DFT results

At the r²SCAN+rVV10 level, Ag2GeTe2S [Cmc21] shows an atomic volume of 27.5 Å3/atom.
According to r2SCAN meta-GGA, monoclinic MgAl10O16 [Cm, monoclinic] has an atomic volume of 9.3 Å3/atom.
At the r²SCAN+rVV10 level, tetragonal MgHgGe2P4 [I-4, tetragonal] shows an atomic volume of 22.0 Å3/atom.
At the r2SCAN meta-GGA level, ScHf2Sb [Cmcm] shows an atomic volume of 23.0 Å3/atom.
At the r²SCAN+rVV10 level, tetragonal In2Se2S [I41md, tetragonal] shows an atomic volume of 32.9 Å3/atom.
According to r2SCAN meta-GGA, monoclinic MgZr4O9 [C2/m, monoclinic] has an atomic volume of 11.8 Å3/atom.
At the r²SCAN+U level, rhombohedral La2NiTiO6 [R-3, rhombohedral] shows an atomic volume of 12.1 Å3/atom.
At the r2SCAN meta-GGA level, tetragonal GdAuTe2 [P-421m, tetragonal] shows an atomic volume of 29.4 Å3/atom.
According to r²SCAN+rVV10, orthorhombic LaNdSe3 [Pnma, orthorhombic] has an atomic volume of 27.4 Å3/atom.
According to r²SCAN+rVV10, 1T-tantalum diselenide has an atomic volume of 22.1 Å3/atom. As measured, TaSe2 (P63/mmc) has a volume of 21.58 Å³/atom (diffraction).
At the r²SCANh level, tetragonal gallium(III) selenide [I41md, tetragonal] shows an atomic volume of 28.0 Å3/atom. As measured, Ga2Se3 (Cc) has a volume of 24.56 Å³/atom (diffraction).
According to r2SCAN meta-GGA, orthorhombic LuFe2Al10 [Cmcm, orthorhombic] has an atomic volume of 15.1 Å3/atom.
According to r2SCAN meta-GGA, trigonal NaTi2N3 [P-3m1, trigonal] has an atomic volume of 10.6 Å3/atom.
According to r2SCAN meta-GGA, orthorhombic Ag2MnSiSe4 [Pmn21, orthorhombic] has an atomic volume of 24.8 Å3/atom.
According to r2SCAN meta-GGA, rhombohedral strontium stannate [R-3, rhombohedral] has an atomic volume of 14.7 Å3/atom. Measurements on SrSnO3 (Pnma) find a volume of 13.07 Å³/atom (diffraction).
According to r²SCAN+rVV10, Si8Te7Se [R3m] has an atomic volume of 24.5 Å3/atom.
At the r2SCAN meta-GGA level, Ba2LuTaO6 [Fm-3m] shows an atomic volume of 14.7 Å3/atom.
At the r2SCAN meta-GGA level, Ba3HfTa4O15 [Pc] shows an atomic volume of 14.1 Å3/atom.
According to r²SCAN+U, tetragonal Zn2Fe7O12 [I41/amd, tetragonal] has an atomic volume of 10.8 Å3/atom.
At the r²SCAN+rVV10 level, tetragonal NbO(AsO4) [P4/n, tetragonal] shows an atomic volume of 12.3 Å3/atom.
According to r²SCAN+rVV10, tetragonal BaAu2Sn2 [P4/nmm, tetragonal] has an atomic volume of 25.8 Å3/atom. Experimentally, it has a volume of 25.76 Å³/atom (273 K, diffraction).
At the r2SCAN meta-GGA level, orthorhombic Tb2Co3Ge5 [Ibam, orthorhombic] (without spin polarization) shows an atomic volume of 16.0 Å3/atom.
According to r2SCAN meta-GGA, Ta2NbC2 [C2/c] has an atomic volume of 13.0 Å3/atom.
According to r²SCAN+rVV10, trigonal MnTi2S6 [P-3m1, trigonal] has an atomic volume of 18.9 Å3/atom.
At the r2SCAN meta-GGA level, cubic Ir3Ge7 [Im-3m, cubic] shows an atomic volume of 16.5 Å3/atom.
According to r²SCAN+rVV10, triclinic PrP3O9·5H2O [P-1, triclinic] has an atomic volume of 10.2 Å3/atom.
At the r²SCAN+rVV10 level, hexagonal Sc4SbTe3 [P63/mmc, hexagonal] shows an atomic volume of 25.3 Å3/atom.
According to r2SCAN meta-GGA, monoclinic Hf6C5 [C2/m, monoclinic] has an atomic volume of 13.6 Å3/atom.
According to r2SCAN meta-GGA, hexagonal TiCrIr2B2 [P-62m, hexagonal] has an atomic volume of 11.3 Å3/atom.
According to r2SCAN meta-GGA, MgC2O4 [P21/c] has an atomic volume of 10.1 Å3/atom.
At the r²SCAN+U level, triclinic Ba9Ca3La4Fe8O30 [P1, triclinic] shows an atomic volume of 15.3 Å3/atom.
At the r2SCAN meta-GGA level, orthorhombic Y5Ge6 [Cmmm, orthorhombic] shows an atomic volume of 22.3 Å3/atom.